Calculated properties

[HSE] CuZn2P2O8 (space group P-1), -1.2% biaxial strain in the (100) plane: lattice constant a = 4.909 Å, lattice constant b = 5.173 Å, lattice constant c = 6.449 Å, density = 4.433 g/cm³, mean distance to the nearest neighbour = 1.629 Å, shortest distance from O to its first shell of neighbours = 1.511 Å
[GGA-PBEsol] Rh-Ni compound Rh5Ni2 (space group I4/mmm, tetragonal), P = 4 GPa: lattice constant a = 2.646 Å, lattice constant c = 24.93 Å, density = 12.02 g/cm³, mean distance to the nearest neighbour = 2.546 Å, shortest distance from Rh to its first shell of neighbours = 2.529 Å, longest distance from Rh to its first shell of neighbours = 2.663 Å
[r²SCAN] rhodium nitride (RhN2) (space group Pnnm, orthorhombic), +0.8% strain applied along the [010] axis: lattice constant a = 4.010 Å, lattice constant b = 4.907 Å, lattice constant c = 2.821 Å, density = 7.835 g/cm³, mean distance to the nearest neighbour = 1.566 Å, shortest distance from N to its first shell of neighbours = 1.304 Å [lab value: RhN2 (Pnnm): a = 3.982, b = 4.858, c = 2.834 Å (on the paper's own axes)]
[r²SCAN+D3(BJ)] C10H4Cl5NO2S (space group P-1): lattice constant a = 6.612 Å, lattice constant b = 10.60 Å, lattice constant c = 10.71 Å, density = 1.824 g/cm³, mean distance to the nearest neighbour = 1.343 Å, shortest distance from S to its first shell of neighbours = 1.734 Å [lab value: a = 6.65, b = 10.787, c = 10.857 Å (single crystal, 293.5 K, single-crystal X-ray diffraction, on the paper's own axes)]
[HSE06+D3] CB4Cl6O (space group R3m, rhombohedral): lattice constant a = 11.22 Å, lattice constant c = 7.609 Å, density = 1.705 g/cm³, mean distance to the nearest neighbour = 1.613 Å, shortest distance from C to its first shell of neighbours = 1.132 Å, longest distance from C to its first shell of neighbours = 1.132 Å [lab value: a = 11.15, c = 7.586 Å (292 K, diffraction)]
[r²SCAN] Sr-Ag-Au-Ga compound SrAg2AuGa4 (space group I4/mmm, tetragonal), +3.6% strain applied along the [001] axis: lattice constant a = 6.143 Å, lattice constant c = 17.76 Å, density = 7.720 g/cm³, mean distance to the nearest neighbour = 2.740 Å, shortest distance from Sr to its first shell of neighbours = 3.367 Å, longest distance from Sr to its first shell of neighbours = 3.648 Å
[r²SCAN] indium gallium aluminum nitride (In3GaAl2N6) (space group Pm, monoclinic), Pm site ordering, fraction of unlike pairs = 50%: lattice constant a = 5.793 Å, lattice constant b = 3.309 Å, lattice constant c = 8.119 Å, density = 5.891 g/cm³, mean distance to the nearest neighbour = 1.965 Å
[r²SCAN] Ru-Co-Pt-Al compound Ru4CoPtAl6 (space group P4/mmm, tetragonal), ε_biax = +0.5% in the (001) plane: lattice constant a = 2.998 Å, lattice constant c = 17.62 Å, density = 8.600 g/cm³, mean distance to the nearest neighbour = 2.555 Å, shortest distance from Pt to its first shell of neighbours = 2.669 Å, longest distance from Pt to its first shell of neighbours = 2.998 Å